Simulation summary

Compound & Symmetry & System & lab value & Functional & Remark & Result \\
\hline
Cu7In8SnTe16 & I-4 & (100) surface & - & r²SCAN & - & γ_surf 0.24 J/m^2 \\
Ho2 O2 Se1 (01-11) & P-3m1 & - & - & HSE06, as a correction to r2SCAN+rVV10 & 4f levels left out & HSE06 ionisation potential (IP) 5.41 eV; HSE06 electron affinity 2.23 eV \\
SbTe & P-3m1 & - & - & r2SCAN+D4 & - & magnetization M 0.00 μB/atom \\
Cu2 Y2 Zn1 & Immm & - & - & r²SCAN & - & modulus of rigidity 25 GPa; tensile modulus 69 GPa \\
NiSb2O6 & P42/mnm & - & - & r2SCAN+U & - & formation energy from the elements -1.62 eV atom⁻¹ \\
ordered Zr0.5Ti0.5Se2 & P2/m & - & - & r2SCAN+rVV10 & - & formation energy from the elements -1.42 eV atom⁻¹ \\
Au1 Na1 Sn1 & Pnma & - & - & r²SCAN & - & modulus of rigidity 19 GPa; tensile modulus 51 GPa \\
Ag3 Cd2 Sr3 & Cmcm & neutral V(Sr) & - & r²SCAN & - & change in total cell magnetization due to one vacancy 0.00 μ_B \\
YbAlB4 & Pbam & - & - & r²SCAN & - & modulus of rigidity 158 GPa; tensile modulus 364 GPa \\
La5 Te4 Zn1 & I4/m & - & - & r2SCAN+rVV10 & - & B0 57 GPa \\
Ag3 Se3 Sm1 & R-3 & - & - & the study of doping limits (r2SCAN, against HSE06's band edges) & - & n-type doping limit below the conduction band minimum 0.54 eV; p-type Fermi-level pinning energy above the valence-band maximum 0.31 eV \\
rhombohedral C60 polymer (C) & R-3m & Cu(C) & - & r2SCAN+rVV10, against HSE06's band edges & - & position of the defect's donor level below E_CBM 0.92 eV; acceptor ionization energy ΔEA from the valence band edge 1.17 eV; min(ET − EV, EC − ET) for the deepest defect level 0.40 eV \\
Ba8 Fe1 Nb7 O28 & Cm & - & - & r²SCAN & - & average volume per atom 20.1 Å³/atom \\
Au1 Cd1 Sb1 & F-43m & - & - & r²SCAN & - & formation energy from the elements -0.13 eV atom⁻¹ \\
Fe1 Si1 V1 & P-62m & - & - & r²SCAN & - & formation energy from the elements -0.43 eV atom⁻¹ \\
Hf2 N1 Zn1 & P63/mmc & slab: large & - & RPBE & −3.38 eV on another face & adsorption energy of atomic sulfur at the GGA-RPBE level -2.80 eV \\
ordered Ga0.5Al0.5Sb (11-20) & R3m & - & - & RPBE & - & adsorption energy of atomic carbon at the GGA-RPBE level 3.81 eV \\
GdMo5O8 & P21/c & (010) surface & - & r²SCAN & - & work function φ 5.05 eV \\
Ni1 O4 Te1 & P21/c & - & - & HSE & - & theoretical direct band gap 2.58 eV; theoretical fundamental gap including spin–orbit effects 2.56 eV \\
Cd2 Cl2 P1 & P21/c & - & - & HSE & - & theoretical energy band gap 2.36 eV \\
Ga3 La1 Mg1 O7 & Cmm2 & - & - & r2SCAN+U ΔSCF, scaled to measurement & - & estimated energy of the first Ce³⁺ 4f–5d absorption band 3.35 eV \\
C1 Mo2 (121) & Pbcn & - & C1 Mo2 (phase not stated): work function = 4.74 eV & r²SCAN & - & work function φ 4.65 eV \\
TaSi15B8P8 & C2 & - & - & r²SCAN & - & average volume per atom 15.4 Å³/atom \\
Ge1 Pb4 S4 Te1 & R-3m & - & - & r2SCAN+rVV10 & - & average volume per atom 26.2 Å³/atom \\
Mg1 O1 & F-43m & - & Mg1 O1 (Fm-3m): volume = 9.33 Å³/atom (diffraction) & r²SCAN & - & average volume per atom 11.8 Å³/atom \\
Be35 O36 Re1 & Cm & - & - & r²SCAN & - & average volume per atom 7.0 Å³/atom \\
Er1 P1 Rh1 & I41md & - & - & r²SCAN & - & mass density 9.26 g/cm3; energy above the lowest-energy combination of other phases 15 meV atom⁻¹; N(EF) 0.41 per eV per atom \\
δ-GaSe & - & - & volume = 24.41 Å³/atom (diffraction) & r2SCAN+rVV10 & - & average volume per atom 24.6 Å³/atom \\
B2 ScCd & Pm-3m & - & - & r²SCAN & - & B0 74 GPa \\
AgMgCdInTe4 & I-4 & - & - & DD-RSH-CAM with spin-orbit coupling & - & theoretical energy band gap 1.83 eV \\
stannite Cu2CdSnTe4 & - & - & - & the study of doping limits (r2SCAN+rVV10, against HSE06's band edges) & - & n-type doping limit below the conduction band minimum 0.30 eV; p-type Fermi-level pinning energy above the valence-band maximum -0.07 eV; lower of the two doping limits, each measured into the gap from its band edge -0.07 eV \\
Ge1 Nb3 (110) & P42/n & - & - & r2SCAN+rVV10 & - & work function φ 3.76 eV \\